{"compound": "Cd₂MgZnS₂Se₂", "space_group": "Pm", "method": "r2SCAN", "mass density [g/cm3]": 4.484, "average nearest-neighbor distance [Å]": 2.450, "lattice parameter a [Å]": 6.704, "b [Å]": 4.122, "lattice parameter c [Å]": 7.191, "angle β between the conventional lattice vectors a and c [deg]": 90.03}
{"compound": "Zr4AgZn", "space_group": "P4/mmm", "method": "r2SCAN", "mass density [g/cm3]": 7.155, "average nearest-neighbor distance [Å]": 2.968, "lattice parameter a [Å]": 3.278, "lattice parameter c [Å]": 11.63, "mean Zr-site bond distance (CN = 12) [Å]": 3.126}
{"compound": "TaNbWMo", "space_group": "I4/mmm", "measured": "TaNbWMo (bcc, Im-3m): density 13.7 g/cm³", "method": "r2SCAN", "mass density [g/cm3]": 13.75, "average nearest-neighbor distance [Å]": 2.785, "lattice parameter a [Å]": 4.555, "lattice parameter c [Å]": 12.89, "average nearest-neighbor distance around Ta (CN = 8) [Å]": 2.790, "average nearest-neighbor distance around Nb (CN = 8) [Å]": 2.790}
{"compound": "TiPt₄Al₃", "space_group": "P4/mmm", "method": "r2SCAN", "mass density [g/cm3]": 12.76, "average nearest-neighbor distance [Å]": 2.690, "lattice parameter a [Å]": 4.587, "lattice parameter c [Å]": 5.624, "mean Pt-site bond distance (CN = 8) [Å]": 2.690}
{"compound": "La₂Rh₄Zn₅In", "space_group": "Cmmm", "method": "r2SCAN", "mass density [g/cm3]": 8.615, "average nearest-neighbor distance [Å]": 2.677, "lattice parameter a [Å]": 5.492, "b [Å]": 9.575, "lattice parameter c [Å]": 8.292, "average nearest-neighbor distance around Zn (CN = 8) [Å]": 2.675}
{"compound": "MgNbRh₂", "space_group": "P4/mmm", "method": "PBEsol", "mass density [g/cm3]": 8.831, "average nearest-neighbor distance [Å]": 2.703, "lattice parameter a [Å]": 3.015, "lattice parameter c [Å]": 6.683, "mean Nb-site bond distance (CN = 12) [Å]": 2.803}
{"compound": "Ti₆CN₅", "space_group": "P3̄1m", "method": "r2SCAN", "mass density [g/cm3]": 5.325, "average nearest-neighbor distance [Å]": 2.119, "lattice parameter a [Å]": 5.101, "lattice parameter c [Å]": 5.111, "mean Ti-site bond distance (CN = 6) [Å]": 2.127}
{"compound": "Ba₂CoZnO₂Se₂", "space_group": "P3m1", "method": "HSE06", "remark": "not the ground state", "mass density [g/cm3]": 5.315, "average nearest-neighbor distance [Å]": 2.212, "lattice parameter a [Å]": 4.174, "lattice parameter c [Å]": 12.20, "mean Ba-site bond distance (CN = 3) [Å]": 2.544}
{"compound": "KB₂NbO₆", "space_group": "R3̄", "method": "r2SCAN", "mass density [g/cm3]": 3.308, "average nearest-neighbor distance [Å]": 1.574, "lattice parameter a [Å]": 5.072, "lattice parameter c [Å]": 16.87, "mean Nb-site bond distance (CN = 6) [Å]": 1.975}
{"compound": "calcite-type indium(III) borate", "measured": "a = 4.822, c = 15.438 Å (296 K, diffraction)", "method": "r2SCAN", "mass density [g/cm3]": 5.474, "average nearest-neighbor distance [Å]": 1.538, "lattice parameter a [Å]": 4.850, "lattice parameter c [Å]": 15.51, "average nearest-neighbor distance around In (CN = 6) [Å]": 2.174}
{"compound": "LiBiSSe", "space_group": "R3m", "method": "r2SCAN", "mass density [g/cm3]": 5.954, "average nearest-neighbor distance [Å]": 2.784, "lattice parameter a [Å]": 4.033, "lattice parameter c [Å]": 19.43, "mean Li-site bond distance (CN = 6) [Å]": 2.791}
{"compound": "GeNi₃Si₂", "space_group": "P4mm", "method": "r2SCAN", "mass density [g/cm3]": 6.699, "average nearest-neighbor distance [Å]": 2.334, "lattice parameter a [Å]": 3.724, "lattice parameter c [Å]": 5.449, "mean Ge-site bond distance (CN = 13) [Å]": 2.767}